DFT results

## Ga6N5P [P3m1, no. 156], substitutional C impurity at the N site (CN) (site 2 of 5), 1-in-15 replacement
MACE-MPA-0 (machine-learned potential) results
energy of substitution: 2.2 eV

## ScInAlN3 [P3m1], O substituting for N (next to 3 Al and 3 Sc), 1 in 12
RPBE results
remark: doubtful: it includes the strain energy of another functional's geometry
energy of substitution: -1.8 eV

## gallium selenide (GaSe) [P-6m2, no. 187], 2D sheet, 2 layers thick
PBE+D3(BJ) results
ionization energy: 5.4 eV
measured: GaSe (P-6m2): ionisation energy 5.4 eV (ultraviolet photoemission in ultrahigh vacuum)

## (11-20)-oriented α-silver aluminate surface, film thickness 5.8 Å
PBE results
EA: 3.9 eV

## TiRuNiAl [P4mm], (110) surface, 10.7 Å film
PBE results
WF: 4.6 eV

## orthorhombic silicon diselenide [Ibam, no. 72], biaxially strained by +1.5% in the (100) plane
rev-vdW-DF2 results
unit cell dimension a: 5.921 Å
b lattice parameter: 9.564 Å
unit cell dimension c: 5.985 Å
measured: SiSe2 (Ibam): a = 5.998, b = 9.669, c = 5.851 Å (diffraction, on the paper's own axes)

## In2GaAlAs4 [Cm], (010) surface, 6.2 Å film
r²SCAN results
remark: doubtful: it includes the strain energy of another functional's geometry
surface formation energy: 0.7 J m-2

## half-Heusler TiPtGe [F-43m], (110) surface, 10.5 Å film
r²SCAN results
EA: 4.3 eV

## (100)-oriented Ga5PAs2Sb2 surface [Imm2, no. 44], film thickness 8.3 Å
RPBE+D3 results
EA: 3.7 eV

## TiAl3-type Pd3In [I4/mmm]
PBEsol results
volume per atom: 16 Å³ per atom

## magnesium oxide (MgO), substitutional N impurity at the O site (NO), 1-in-16 replacement
r2SCAN+D4 results
energy of substitution: 6.4 eV

## (11-20)-oriented TaAlCSi surface [R3m, no. 160], film thickness 4.6 Å
PET-OMat-S (machine-learned potential) results
surface formation energy: 1.8 J m-2